First-principles data

- KMnVF6 [P312]: PBEsol calculated band-gap energy 0.0 eV
- Hf3Nb4N7 [R-3m, no. 166], under 6 GPa: r2SCAN unit-cell edge length a 3.138 Å, cell length c 53.44 Å, calculated density 10.99 g/cm3, average nearest-neighbor distance 2.205 Å, average distance from the Hf site to its 6 nearest neighbors 2.223 Å
- PbPtO4 [I41md]: HSE06 enthalpy of formation -0.6 eV/atom
- GeHfO3 [Pm-3m, no. 221], under 3 GPa: HSE06 (remark: doubtful) hole eff. mass (directional harmonic avg.) 1.495 m0
- HgMgSe2 [Cmc21, no. 36]: PBEsol calculated band-gap energy 0.8 eV
- Y2CoIr2Au [C2/m]: HISS D(E) averaged from about 0.2 eV below to about 0.2 eV above E_F 0.411 states/eV per atom, degree of spin polarisation around E_F -18.37 %, highest spin moment of any atom 2.060 Bohr magnetons
- A15 V3Pt, (001) in-plane biaxial strain of +1%: PET-OMat-S (machine-learned potential) volume per atom 14 Å³ per atom [measured: unstrained V3Pt (Pm-3n): volume 13.89 Å³/atom (diffraction)]
- VNiSi [Pnma], +2.25% shear strain between [001] and [100]: PBEsol D(E) averaged from about 0.4 eV below to about 0.4 eV above E_F 0.797 states/eV per atom, strain energy 1.910 meV atom⁻¹, shearing stress (τ) 2.296 GPa
- NbNi [Pmma, no. 51], +2.4% strain along the [001] axis, no transverse cell relaxation: r2SCAN D(E) averaged from about 0.2 eV below to about 0.2 eV above E_F 1.049 states/eV per atom, Fermi velocity averaged over the Fermi surface 3.068 10⁵ m/s, strain energy 6.109 meV atom⁻¹, uniaxial normal stress (compression negative) 6.371 GPa
- Ru3Ni2Al5 [P2/m, no. 10]: LDA D(E) averaged from about 0.2 eV below to about 0.2 eV above E_F 0.226 states/eV per atom
- CS2 [P42/mnm, no. 136]: PBEsol+D3 (remark: doubtful) hole eff. mass (directional harmonic avg.) 1.095 m0
- Mg2VO3 [Immm, no. 71], +1% [010] uniaxial strain: r2SCAN hole eff. mass (directional harmonic avg.) 3.232 m0, highest spin moment of any atom 2.523 Bohr magnetons, strain energy 0.836 meV atom⁻¹, uniaxial normal stress (compression negative) 3.114 GPa